With PBEsol, we obtain for LiAgH$_2$O$_2$ (Pm) a mass density of 4.053 g/cc, a nearest-neighbor distance averaged over all atoms of 1.361 angstrom, an a of 3.536 angstrom, a b lattice parameter of 3.263 angstrom, a c-axis length of 5.316 angstrom and a ∠(a, c) of the conventional cell of 96.16 °.
Calculations on GeTiO$_4$ (Cmmm) with SevenNet-l3i5+D3(BJ) (machine-learned potential) yield an average volume per atom of 10.0 Å³/atom.
Calculations on Cd3HgS3Se (Pm) with PBEsol (remark: without LO-TO splitting) yield a highest optical phonon frequency at Γ of 287 cm^-1.
With PET-OMAD-S (machine-learned potential), we obtain for the zirconium copper selenide Zr$_2$CuSe$_4$ (Fd$\bar{3}$m) (+1% biaxial strain in the (110) plane) an elastic strain energy of 1.320 meV atom⁻¹ and a half-trace of the in-plane stress tensor (compression negative) of 1.021 GPa.
Calculations on Hg$_2$Sb$_2$Te$_5$ (P$\bar{3}$m1) with LDA (remark: doubtful: it includes the strain energy of another functional's geometry) yield an E$_{form}$ of -0.11 eV atom⁻¹.
Calculations on intermetallic AlCu (P$\bar{6}$m2) with MACE-MPA-0 (machine-learned potential) yield an average volume per atom of 13.5 Å³/atom. Experiment gives AlCu (C2/m) a volume of 14.03 Å³/atom (diffraction).
With PBEsol, we obtain for CdZnSn2O6 (R3) (-2.25% biaxial strain in the (10-10) plane, other dimensions held) an effective mass of electrons of 0.19 mₑ.
Calculations on cubic TaAgO$_3$ with MACE-MPA-0 (machine-learned potential) yield an E$_{form}$ of 0.24 eV atom⁻¹.